Calculated properties

monoclinic HfO4Sn [No. 6] was studied in PBE0@PBE, where its calculated electronic band gap equals 4.4 eV.

cubic BiKNb2O6 [No. 225] was studied in PBE, where its calculated electronic band gap equals 0.0 eV.

Within GW (G0W0 from PBE), BIBO (B3BiO6) is found to have a calculated electronic band gap of 5.8 eV. In experiments on B3BiO6 (C2), the band gap is 4.55 eV (single crystal).

orthorhombic HfO4Si [No. 65] (same cell size and shape as TiSiO4) was studied in PBE, where its calculated electronic band gap equals 1.7 eV. Measurements on unstrained HfO4Si (amorphous) find a band gap of 6.0 eV.

cubic MoO6Sr2Zn [No. 225] (under 7.5 GPa) was studied in HSE06@PBE, where its calculated electronic band gap equals 4.0 eV. When MoO6Sr2Zn (I4/m) at ambient pressure is measured, the band gap is 2.7 eV (powder, diffuse reflectance).

Within HSE06@PBE, trigonal Cd3MgO4 [No. 156] is found to have a calculated electronic band gap of 1.4 eV.

Ga3AlN4 [P3m1] (-1.5% uniaxial strain along [0001]) was studied in GW (G0W0 from PBE), where its calculated electronic band gap equals 3.4 eV. In experiments on Al0.25Ga0.75N (alloy, amorphous), the optical gap is 4.1 eV (film, from transmission cutoff near 300 nm, UV-visible transmission).

Within PBEsol, trigonal BiSbTe [No. 156] (under uniaxial strain of +1.5% in the [1-100] direction) is found to have a calculated electronic band gap of 0.0 eV.

orthorhombic O2Sn [No. 61] (same cell size and shape as TiO2) was studied in HSEsol, where its calculated electronic band gap equals 2.9 eV. In experiments on unstrained O2Sn (phase not stated), the band gap is 3.6 eV (macroscopic bulk).

A sheet of ZrSnS2Se2 (-1.5% biaxial strain in its plane) was studied in SCAN, where its calculated electronic band gap equals 0.0 eV.

Within PBEsol, trigonal GaInN2 [No. 156] is found to have a calculated electronic band gap of 0.3 eV. As measured, In0.5Ga0.5N (alloy, wurtzite, P63mc) has a band gap of 1.75 eV (film, 295 K, optical absorption).

hexagonal Na3Sb [P63/mmc] (at 6 GPa) was studied in PBEsol, where its calculated electronic band gap equals 1.0 eV. Experiment gives Na3Sb (hexagonal, Na3As type, P63/mmc) a band gap of 1.1 eV (n-type).

LaYAl2O6 [R32] (-0.5% biaxial strain in the (0001) plane) was studied in PBEsol, where its calculated electronic band gap equals 4.5 eV.

Within LDA, cubic In3N4Sc [No. 221] is found to have a calculated electronic band gap of 0.4 eV.

Within HSE06@PBE, rhombohedral Al2PSb [No. 160] (-1% biaxial strain parallel to (0001)) is found to have a calculated electronic band gap of 1.0 eV.

tetragonal Cu2LiP2 [No. 139] (uniaxial [001] strain of +2.4%, laterally clamped) was studied in PBE, where its calculated electronic band gap equals 0.0 eV.

argutite (GeO2) (rutile-type starting structure) was studied in GW (G0W0 from PBE), where its calculated electronic band gap equals 3.3 eV. In the lab, it shows a band gap of 4.68 eV (rutile, 10 K, optical absorption).

Within WC, trigonal CdSSeZn [No. 156] (same cell size and shape as HgZnSSe) is found to have a calculated electronic band gap of 1.0 eV. When Cd0.5Zn0.5S0.5Se0.5 (wurtzite, P63mc) is measured, the band gap is 2.43 eV (film, 300 K, optical transmission).

Within HSE06@PBE, tetragonal K2NbO6Ta [No. 99] (-1.6% biaxial strain parallel to (001)) is found to have a calculated electronic band gap of 3.6 eV. Experimentally, unstrained KTa0.5Nb0.5O3 (alloy) has a band gap of 3.6 eV.

monoclinic AlAs2GaIn2P2 [No. 6] (Pm ordered phase, 62% dissimilar pairs) was studied in r²SCAN, where its calculated electronic band gap equals 0.9 eV.

Within HSE06@PBE, wurtzite AlSb [P63mc] is found to have a calculated electronic band gap of 1.6 eV. Experimentally, AlSb (F-43m) has a band gap of 1.63 eV (300 K).

Within PBE0, Al3P2As [P3m1] (+2.25% shear strain between [1-100] and [11-20]) is found to have a calculated electronic band gap of 2.6 eV.

rhombohedral CaF6Sn [No. 148] was studied in revPBE, where its calculated electronic band gap equals 5.6 eV.

Within PBE, trigonal C3Si2Sn [No. 156] is found to have a calculated electronic band gap of 1.2 eV.

Within rSCAN, Ti2NbTaSi4 [Pmmm] (-1.6% biaxial strain in the (010) plane) is found to have a calculated electronic band gap of 0.0 eV.

Within r²SCAN, cuprite-type Ag2O (shear strain of +3.6% between the [001] and [110] directions) is found to have a calculated electronic band gap of 0.2 eV. Measurements on unstrained Ag2O (Pn-3m) find a band gap of 1.2 eV (300 K).

monoclinic S4SnZr [No. 10] (under uniaxial strain of -1% in the [001] direction) was studied in rVV10, where its calculated electronic band gap equals 0.0 eV.

K2HgO2 [I4/mmm] was studied in PBE+SOC, where its calculated electronic band gap equals 2.0 eV.

cubic CsF3Pb (uniaxial [001] strain of +1.5%, laterally clamped) was studied in HSE06, where its calculated electronic band gap equals 3.7 eV.

Within AM05, CuInSn2O6 [Pmm2] (+2.4% uniaxial strain along [001]) is found to have a calculated electronic band gap of 0.0 eV.

Within vdW-DF-cx, trigonal AlAsO4 [No. 152] (+4.5% biaxial strain parallel to (0001)) is found to have a calculated electronic band gap of 4.0 eV.

Within vdW-DF, a nanosheet of MoS4W (uniaxial strain of +3% in the sheet plane, transverse to the shortest primitive vector) is found to have a calculated electronic band gap of 1.3 eV.